SnGeSi2O8 [Imm2, No. 44], biaxially strained by +2% in the (010) plane, cell otherwise fixed by HSE06 -> calculated min. direct gap 3.918 eV
ordered Ga0.5Al0.5As [P3m1, No. 156], under biaxial strain of +2% in the (0001) plane by GW (G0W0 from PBE) -> calculated min. direct gap 1.117 eV
hexagonal LiI, under biaxial strain of -1.5% in the (0001) plane by PBE -> calculated min. direct gap 4.506 eV; vs measured: LiI (P63mc): optical gap 6.12 eV (film, exciton spectrum)
lead hafnium titanium oxide Pb3Hf2TiO9 [P4/mmm, No. 123] by MS2 -> calculated min. direct gap 1.954 eV
rhombohedral MoS2, under biaxial strain of -2% in the (0001) plane by GLLB-SC -> calculated min. direct gap 2.373 eV
h-BN [P63/mmc] by GW (G0W0 from LDA) -> calculated min. direct gap 4.960 eV; vs measured: BN (hexagonal (h-BN), P63/mmc): smallest direct gap 6.4 eV (film, 300 K, photocurrent spectroscopy)
yttrium aluminum oxide YAlO3 [R32, No. 155] by HSE06 -> calculated min. direct gap 5.888 eV
S [P3_121, No. 152] by vdW-DF-cx -> calculated min. direct gap 2.130 eV
ordered Sn0.5Ge0.5O2 [Pmmm, No. 47] by PBE0@PBE -> calculated min. direct gap 2.829 eV
calcium titanium tin oxide Ca3Ti2SnO9 [Amm2, No. 38] by PBE0 -> calculated min. direct gap 5.347 eV
scandium zinc aluminum oxide ScZnAlO4 [R3m, No. 160], under biaxial strain of -2.4% in the (0001) plane by HSE06 -> calculated min. direct gap 5.096 eV
aluminum nitride AlN [P-6m2, No. 187], initial space group P-6m2 by HSE06 -> calculated min. direct gap 3.120 eV; vs measured: AlN (F-43m): smallest direct gap 5.93 eV (film, spectroscopic ellipsometry)
Bi2Te2S, free-standing 2D crystal, strained +1% along both in-plane axes by GLLB-SC -> calculated min. direct gap 1.914 eV
SnGe2Si3N8 [C2, No. 5], under biaxial strain of +1% in the (001) plane by HSE06@PBE -> calculated min. direct gap 3.856 eV
ZrGe2SiO8 [Imm2], at 4 GPa by LAK -> calculated min. direct gap 3.399 eV
fluorite CdF2 [Fm-3m] by GW (G0W0 from PBE) -> calculated min. direct gap 6.147 eV; vs measured: smallest direct gap 8.7 eV